DFT results

## YScAlN₃ (P3m1)
PET-OMat-S (machine-learned potential) results
Voigt–Reuss–Hill shear modulus: 106.6 GPa
E_Hill: 268.4 GPa
elastic constant C11: 342.4 GPa
elastic constant C12: 126.9 GPa
elastic constant C13: 82.34 GPa
elastic constant C33: 402.9 GPa

## CuInSe2 (I-42m)
PET-MAD-S 1.6 (machine-learned potential) results
Voigt–Reuss–Hill shear modulus: 9.76 GPa
E_Hill: 25.69 GPa
elastic constant C11: 38.25 GPa
elastic constant C12: 27.18 GPa
elastic constant C13: 13.66 GPa
elastic constant C33: 30.41 GPa
lab value: CuInSe2 (I-42d): shear modulus 21.81 GPa (polycrystal, 295 K, from pulse-echo speeds of sound), Young's modulus 58.94 GPa (polycrystal, 295 K, from pulse-echo speeds of sound)

## ordered Sr₀.₅Ca₀.₅IBr (P1̄)
SevenNet-0 (machine-learned potential) results
Voigt–Reuss–Hill shear modulus: 8.24 GPa
E_Hill: 21.87 GPa
Poisson's ratio (Hill): 0.327
polycrystalline longitudinal elastic wave velocity v_l: 2.824 km/s
transverse acoustic velocity v_T in polycrystalline form: 1.433 km/s
Debye temperature from elastic constants: 143.1 K

## InGa₂Sb₃ (Cmc2₁)
PET-MAD-S 1.6 (machine-learned potential) results
Voigt–Reuss–Hill shear modulus: 26.04 GPa
E_Hill: 65.61 GPa
Poisson's ratio (Hill): 0.260
empirical Vickers hardness estimate: 3.932 GPa
polycrystalline longitudinal elastic wave velocity v_l: 3.801 km/s
transverse acoustic velocity v_T in polycrystalline form: 2.165 km/s

## NaGaSi (P63/mmc)
PET-MAD-S 1.6 (machine-learned potential) results
Voigt–Reuss–Hill shear modulus: 28.38 GPa
E_Hill: 69.19 GPa
elastic constant C11: 146.0 GPa
elastic constant C12: 44.67 GPa
elastic constant C13: 4.34 GPa
elastic constant C33: 45.50 GPa

## Ca₂AgSb (Fm3̄m)
PET-MAD-S 1.6+D3(BJ) (machine-learned potential) results
Voigt–Reuss–Hill shear modulus: 24.13 GPa
E_Hill: 60.85 GPa
elastic constant C11: 75.36 GPa
elastic constant C12: 25.88 GPa
elastic constant C44: 23.74 GPa
Poisson's ratio (Hill): 0.261

## ordered GaP₀.₂₅As₀.₂₅Sb₀.₅ (P4̄m2)
PBEsol results
Voigt–Reuss–Hill shear modulus: 35.09 GPa
E_Hill: 88.17 GPa
elastic constant C11: 111.3 GPa
elastic constant C12: 26.97 GPa
elastic constant C13: 43.08 GPa
elastic constant C33: 93.52 GPa

## ordered Hg₀.₂Cd₀.₆Zn₀.₂Te (R3m)
PET-OMat-S (machine-learned potential) results
Voigt–Reuss–Hill shear modulus: 14.50 GPa
E_Hill: 38.21 GPa
elastic constant C11: 56.67 GPa
elastic constant C12: 24.64 GPa
elastic constant C13: 21.79 GPa
elastic constant C33: 65.18 GPa

## Lu₄S (R3̄m)
MACE-MPA-0 (machine-learned potential) results
Voigt–Reuss–Hill shear modulus: 22.38 GPa
E_Hill: 59.32 GPa
elastic constant C11: 100.7 GPa
elastic constant C12: 32.44 GPa
elastic constant C13: 32.63 GPa
elastic constant C33: 112.8 GPa

## SrLaGa₄ (I4̄m2)
PET-MAD-S 1.6 (machine-learned potential) results
Voigt–Reuss–Hill shear modulus: 32.74 GPa
E_Hill: 81.39 GPa
elastic constant C11: 85.16 GPa
elastic constant C12: 42.23 GPa
elastic constant C13: 25.88 GPa
elastic constant C33: 117.5 GPa

## Rb₂PbZnF₆ (Fm3̄m)
PET-MAD-S 1.6+D3(BJ) (machine-learned potential) results
Voigt–Reuss–Hill shear modulus: 21.15 GPa
E_Hill: 56.84 GPa
elastic constant C11: 115.3 GPa
elastic constant C12: 33.31 GPa
elastic constant C44: 13.12 GPa
Poisson's ratio (Hill): 0.344

## ordered Ba₀.₅Ca₀.₅Se (R3̄m)
PET-OMAD-S (machine-learned potential) results
Voigt–Reuss–Hill shear modulus: 25.47 GPa
E_Hill: 63.83 GPa
elastic constant C11: 72.67 GPa
elastic constant C12: 24.52 GPa
elastic constant C13: 30.43 GPa
elastic constant C33: 72.19 GPa